Simulation summary

- MgHgC4N4S4 (space group I-4): GGA-PBEsol (remark: doubtful: two programs disagree under PBEsol) volume 21.0 Å³/atom
- CdIn2GeSb4 (space group I-42m): HSE volume 33.2 Å³/atom
- SrIrGe2 (space group R-3m), (0001)-plane biaxial strain: +2.25%: GGA-PBEsol volume 21.1 Å³/atom
- SnGe3 (space group P-4m2): GGA-PBEsol volume 25.7 Å³/atom
- CuNbO3 (space group C2/m), (100)-plane biaxial strain: +3%: PET-MAD-S 1.6 (machine-learned potential) volume 14.3 Å³/atom; vs observed: unstrained CuNbO3 (C2/m): volume 13.54 Å³/atom (diffraction)
- InSiTe3 (space group P-31m), (0001)-plane biaxial strain: +1.6%: rVV10 volume 32.8 Å³/atom
- SrAg2GeP (space group I4mm): GGA-PBEsol volume 20.0 Å³/atom
- Be2SnPbSb4 (space group I-4): HSE volume 28.4 Å³/atom
- Rh2NiZn4 (space group I4/mmm): optB86b-vdW volume 14.4 Å³/atom
- RbCa2Cl5 (space group Immm), under 1.5 GPa: r²SCAN volume 25.9 Å³/atom
- NiAu5Pd2 (space group C222): HISS volume 16.0 Å³/atom
- SnGe (space group P3m1), (11-20)-plane biaxial strain: +1.5%: GGA-PBEsol volume 29.2 Å³/atom